Formula, Symmetry, Case, experiment, Functional, Result
AuIr₂, P3̄m1, -, -, DFT (r2SCAN), bulk modulus 273 GPa
CrNa₂F₄, P2₁/c, -, -, hybrid DFT (HSE06), computed band gap 3.57 eV
PtSrSi (110), P2₁3, -, -, r²SCAN+rVV10, work function 2.53 eV
rucklidgeite (Bi₂PbTe₄), R3̄m, -, -, vdW-DF3-opt2, volume 34.4 Å³/atom
V₄Sr₄O₁₁, Pm, -, -, hybrid DFT (HSE06), computed band gap 1.28 eV
Ga₅P₃Se₃, Pmm2, -, -, "HSE06 with spin-orbit coupling where it matters, at 300 K", density-of-states mass of the electrons in HSE06 0.24 mₑ
Ti₄Cu₃O₁₂, Immm, -, -, r²SCAN+U, energy of formation -2.26 eV/atom
CuNbTi, P4/nmm, -, -, DFT (r2SCAN), mean ε2 of the transitions between bands from 800 to 2500 nm 38.3; mean absorption of a small sphere in water from 700 to 1350 nm 3.83 μm² per μm³; mean absorption of a small sphere in water from 400 to 700 nm 12.7 μm² per μm³
Cu₄Ti₂Sc, I4/mmm, -, -, DFT (r2SCAN), "phonon-limited resistivity at 300 K along the best direction in r2SCAN, with any correction for spin-orbit coupling 20.16 μΩ cm"
V₆O₁₁, P1̄, -, volume 10.00 Å³/atom (diffraction), r²SCAN+U, volume 10.1 Å³/atom
Pd₂CaSi, Pnma, -, -, DFT (r2SCAN), net moment 0.00 μB/atom
ScMg2Rh3, P-3m1, -, -, "phonons alone in r²SCAN, at 300 K", "mean free path of electrons at 300 K in r2SCAN, with any correction for spin-orbit coupling 24.3 nm; phonon-limited resistivity at 300 K in r2SCAN, with any correction for spin-orbit coupling 4.27 μΩ cm"
thortveitite-type indium pyrosilicate, -, temperature: 500, -, DFT (r2SCAN), lattice thermal conductivity along c at 500 K by the Boltzmann equation in r2SCAN 5.90 W/(m K)
rubidium monogermanide (RbGe), I4₁/acd, -, -, "AMSET without the carriers' screening of phonons (r²SCAN's bands fitted to HSE06's, with spin-orbit coupling)", share of polar phonons in the pure crystal's scattering of holes at 600 K 99 %; ratio of the best axis's peak power factor with holes at 600 K by AMSET to the worst axis's at that doping 1.2; peak power factor with holes at 600 K by AMSET along the best axis 0.9 μW/(cm K²); conductivity with 10¹⁹ holes per cm³ at 600 K by AMSET 3 S/cm; mobility with 10¹⁹ holes per cm³ at 600 K by AMSET 2 cm²/(V s)
Zr₅As₂Te₄, R3̄m, -, -, DFT (r2SCAN), computed band gap 0.00 eV
LiTbO2, Pnma, (011) surface, -, DFT (r2SCAN), surface energy 1.04 J/m2